formula	symmetry	system	experimental value	theory	remark	result
Pt₃Zn₃Sn₂	Pm	+1.6% uniaxial strain parallel to [010]	-	SevenNet-0 (machine-learned potential)	-	E_strain 0.669 meV/atom; uniaxial normal stress (compression negative) 0.724 GPa
LiZnB2	P-6m2	at 2 GPa	-	PBEsol	-	electronic DOS in a window of about ±0.2 eV centered on the Fermi energy 0.151 states/eV per atom; average Fermi velocity 10.46 10⁵ m/s
GeSnS4	-	sheet, on the lattice of GeSnSe4	-	PET-OMAD-S (machine-learned potential)	without LO-TO splitting	highest-frequency Γ mode without LO–TO splitting 345 cm⁻¹
W2MoS6	-	sheet	-	PBEsol	-	electron affinity 3.95 eV
Ga₅NP₃As	Imm2	-	-	r²SCAN+D3(BJ)	-	theoretical smallest direct gap 0.901 eV
CoNiCu	Fmm2	-	-	optB88-vdW	doubtful: it includes the strain energy of another functional's geometry	formation energy per atom 0.13 eV/atom
ReSTe	P6₃mc	-	-	PBE+D3(BJ)	-	formation energy per atom -0.12 eV/atom
InBiO₂	P4mm	-	-	PBE	-	theoretical energy gap 0.33 eV
ScIn2YN4	P3m1	+3% biaxial strain in the (11-20) plane, other dimensions held	-	r2SCAN	-	theoretical smallest direct gap 0.981 eV
Cu2InAlO4	P-3m1	-	-	WC	-	bulk modulus K 147 GPa
TiNbRu₂	Fm3̄m	under an applied pressure of 15 GPa	-	PBE	-	theoretical energy gap 0.00 eV
Cs4SnS4	P-43m	+0.75% uniaxial strain along [110]	-	PBE	-	volume per atom 40.3 A^3/atom
Na4Cr4PAs3	Pmm2	-	-	PBEsol	-	lattice parameter a 4.039 Å; lattice parameter b 8.080 Å; unit cell dimension c 6.773 Å; crystal density 4.174 g/cm3; mean NN distance 2.596 Å; shortest bond length from Na to its first coordination sphere 3.027 Å
InGa₂B₂P₅	I4̄m2	-1% isotropic strain within the (001) plane	-	PBEsol	-	theoretical energy gap 0.36 eV
Hf₃SnO₈	P4̄m2	-	-	PBE	-	formation energy per atom -3.01 eV/atom
KScHf₂O₆	Amm2	under an applied pressure of 8 GPa	-	PBEsol	-	hole conductivity effective mass (directional harmonic mean) 1.711 m_0
Ti₂Mo₂CN₃	P3m1	-1.5% uniaxial strain parallel to [0001]	-	WC	doubtful	net magnetic moment μ 0.13 Bohr magnetons per atom
molybdenum disulfide (MoS₂)	-	nanosheet, +1.2% in-plane biaxial strain	-	GLLB-SC	-	conduction-band effective mass 0.39 m_0
MgWO4	I41/amd	-	MgWO4 (P2/c): volume 11.00 Å³/atom (diffraction)	r2SCAN	-	volume per atom 12.7 A^3/atom
ordered Zr₀.₅Ti₀.₅O₂	Cmmm	-2.4% biaxial strain in (100), no Poisson relaxation	unstrained Zr0.5Ti0.5O2 (alloy, Pbcn): band gap 3.65 eV (diffuse reflectance at room temperature)	HSE06	-	theoretical energy gap 3.73 eV
titanium orthosilicate (TiSiO₄)	P2	+4.5% shear deformation between [100] and [001]	-	r2SCAN	-	theoretical smallest direct gap 4.532 eV
ZnNi₂O₄	Fd3̄m	-	-	PBE	-	net magnetic moment μ 0.29 Bohr magnetons per atom
SrSnS₃	P6₃/mmc	-	-	PBE+D3(BJ)	doubtful	electronic DOS in a window of about ±0.2 eV centered on the Fermi energy 0.146 states/eV per atom
PdNi₉Al₂	P4/mmm	-	-	PBE	-	electronic DOS in a window of about ±0.4 eV centered on the Fermi energy 1.128 states/eV per atom; near-E_F spin polarization -32.42 %; largest single-site spin moment (m_max) 0.502 μ_B
VNbO4	Cmmm	at 16 GPa	-	PBEsol	-	electronic DOS in a window of about ±0.2 eV centered on the Fermi energy 0.525 states/eV per atom; near-E_F spin polarization 79.06 %; largest single-site spin moment (m_max) 1.379 μ_B
PbSn	R3̄m	-3% isotropic strain within the (101̄0) plane	-	MACE-MPA-0 (machine-learned potential)	without LO-TO splitting	highest-frequency Γ mode without LO–TO splitting 87 cm⁻¹
Ni₂AgInBi	P3m1	-	-	SevenNet-0 (machine-learned potential)	-	bulk modulus K 87 GPa
Cd₃AlGaSnO₈	Cm	-1% isotropic strain within the (010) plane	-	PET-OMAD-S+D3(BJ) (machine-learned potential)	-	E_strain 1.772 meV/atom; average of the two in-plane principal stresses (tension taken as positive) -2.280 GPa
BiSb₃S₃Te₃	-	nanosheet, +3% in-plane biaxial strain	-	PBE	-	conduction-band effective mass 0.13 m_0
ordered Sc₀.₆In₀.₄N	R3̄m	-2.4% isotropic strain within the (0001) plane	-	PBEsol	-	volume per atom 11.3 A^3/atom
NbWMo₂S₈	P6̄m2	-	-	TPSS	doubtful	electronic DOS in a window of about ±0.4 eV centered on the Fermi energy 0.191 states/eV per atom
B2 VRu	-	-2% isotropic strain within the (001) plane	-	PBE	-	electronic DOS in a window of about ±0.2 eV centered on the Fermi energy 1.679 states/eV per atom; average Fermi velocity 2.933 10⁵ m/s; E_strain 7.291 meV/atom; average of the two in-plane principal stresses (tension taken as positive) -3.342 GPa